Computed values

When UCo4Sn (F-43m, #216) (+1.5% [111] uniaxial strain) is calculated with HISS, the mean atomic volume is 13 A^3/atom. When Kr (Fm-3m, #225) is calculated with r²SCAN+D3(BJ), the mean atomic volume is 45 A^3/atom. When BaSrCrSnO6 (F-43m, #216) (+3% equibiaxial strain in (001)) is calculated with MACE-MPA-0 (machine-learned potential), the mean atomic volume is 14 A^3/atom. We ran PET-MAD-S 1.6 (machine-learned potential) on Ba3GeAlSn2 (Imm2, #44) and found that its mean atomic volume is 35 A^3/atom. When Pb4CdTe5 (C2/m, #12) (under 4.5 GPa) is calculated with PET-OMat-S (machine-learned potential), the mean atomic volume is 31 A^3/atom. We ran PBEsol on TiNiAl6 (C2, #5) (-2.4% [100] uniaxial strain) and found that its mean atomic volume is 15 A^3/atom. We ran r2SCAN on ordered Cd0.2Hg0.8Se0.4Te0.6 (C2/m, #12) (under 1.5 GPa) and found that its mean atomic volume is 26 A^3/atom. We ran PBEsol on YPtAlGe (Cmcm, #63) and found that its mean atomic volume is 19 A^3/atom. When 1T-VSe2 (P-3m1) (at 1 GPa) is calculated with r²SCAN+D3(BJ), the mean atomic volume is 20 A^3/atom. When Ca2FeIr4Ge3 (P-4m2) is calculated with PET-OMat-S (machine-learned potential), the mean atomic volume is 18 A^3/atom. When A15 Mo3Si (Pm-3n, #223) (+1.5% equibiaxial strain in (001)) is calculated with PET-OMAD-S (machine-learned potential), the mean atomic volume is 15 A^3/atom. Measurements on unstrained Mo3Si (Pm-3n) find a volume of 14.61 Å³/atom (diffraction). We ran PET-MAD-S 1.6 (machine-learned potential) on Ag2CuAlSe4 (I-4, #82) (+3.6% [001] uniaxial strain) and found that its mean atomic volume is 24 A^3/atom.